First-principles data

[PBEsol] ordered Hf0.5Ti0.5Ge (space group Amm2): volume = 17.0 Å³/atom
[PET-OMat-S (machine-learned potential)] ordered Hf0.125Zr0.875C (space group C2/m): volume = 13.0 Å³/atom
[MACE-MPA-0 (machine-learned potential)] Al6As2PSb3 (space group P31m): volume = 25.9 Å³/atom
[PBEsol] palladium nickel tin germanide (Pd4Ni2SnGe2) (space group Pm): volume = 14.4 Å³/atom
[revPBE] lanthanum cobalt germanide (LaCo2Ge2) (space group I4/mmm): volume = 17.8 Å³/atom
[rigid-ion Morse (force field)] titanium orthosilicate (space group C2): volume = 18.2 Å³/atom
[PBE] lithium tantalate (space group C2/m): volume = 12.5 Å³/atom; vs experiment: LiTaO3 (R3c): volume = 10.57 Å³/atom (293 K, diffraction)
[PET-OMat-S (machine-learned potential)] tungsten molybdenum chromium nitride (WMo2CrN4) (space group P-3m1): volume = 9.7 Å³/atom
[rev-vdW-DF2] GeBi2Te4 (space group R-3m): volume = 32.5 Å³/atom; vs experiment: volume = 29.61 Å³/atom (diffraction)
[LDA] Sc2Ge2SeS4 (space group P3m1): volume = 19.8 Å³/atom
[PBEsol] zinc silicon phosphide (space group R3m): volume = 18.9 Å³/atom
[LAK] trigonal Te (space group P3221) (remark: doubtful: it relaxed to a cell whose proportions differ from the given one's by over 8%): volume = 42.1 Å³/atom; vs experiment: volume = 33.99 Å³/atom (diffraction)
[PBEsol] CuPt-ordered InAlP2 (space group R3m): volume = 22.8 Å³/atom
[PET-OMat-S (machine-learned potential)] WMoIn2As2 (space group C2/m): volume = 18.3 Å³/atom
[PET-OMAD-S+D3(BJ) (machine-learned potential)] magnesium tin oxide (Mg2Sn3O8) (space group C2/m): volume = 12.2 Å³/atom
[PBEsol] In6P5As (space group Cm): volume = 25.7 Å³/atom
[PET-MAD-S 1.6 (machine-learned potential)] TaGe2Sb (space group R3m): volume = 20.9 Å³/atom
[PET-OMat-S (machine-learned potential)] intermetallic TaTi (space group Pm-3m): volume = 17.5 Å³/atom
[PET-MAD-S 1.6+D3(BJ) (machine-learned potential)] magnesium mercury telluride (MgHg2Te3) (space group I-4m2): volume = 34.2 Å³/atom
[PET-OMAD-S (machine-learned potential)] lithium orthotellurate (space group R-3): volume = 9.9 Å³/atom; vs experiment: volume = 9.69 Å³/atom (diffraction)
[optB88-vdW] fluorite-type nickel disilicide: volume = 13.8 Å³/atom; vs experiment: volume = 13.17 Å³/atom (diffraction)
[PBE] ordered Ta0.5Nb0.5HfSi2 (space group Pmmm): volume = 16.7 Å³/atom
[PBEsol] rhodium iridium oxide (RhIrO4) (space group Cmmm): volume = 10.4 Å³/atom
[PBE+U] hafnium titanium tin oxide (Hf2TiSnO8) (space group P2): volume = 13.9 Å³/atom
[PBEsol] CaAgAs (space group P-62m): volume = 20.6 Å³/atom; vs experiment: volume = 21.32 Å³/atom (diffraction)
[PET-OMat-S (machine-learned potential)] intermetallic NbW (space group Pm): volume = 17.1 Å³/atom
[PBEsol] iron cobalt nickel oxide (Fe2CoNi3O8) (space group R-3m) (remark: doubtful): volume = 9.5 Å³/atom
[PET-OMAD-S (machine-learned potential)] Zn6Te5Se (space group P-4m2): volume = 27.0 Å³/atom
[PBEsol] monoclinic sodium hydroxide: volume = 10.4 Å³/atom; vs experiment: volume = 10.98 Å³/atom (diffraction)
[MACE-MPA-0 (machine-learned potential)] spinel zinc thioaluminate: volume = 18.4 Å³/atom; vs experiment: volume = 17.88 Å³/atom (diffraction)
[r2SCAN] Si2GeN4 (space group P21/m): volume = 11.0 Å³/atom
[PBEsol] ordered LiTa0.5Nb0.5O3 (space group I4mm): volume = 12.3 Å³/atom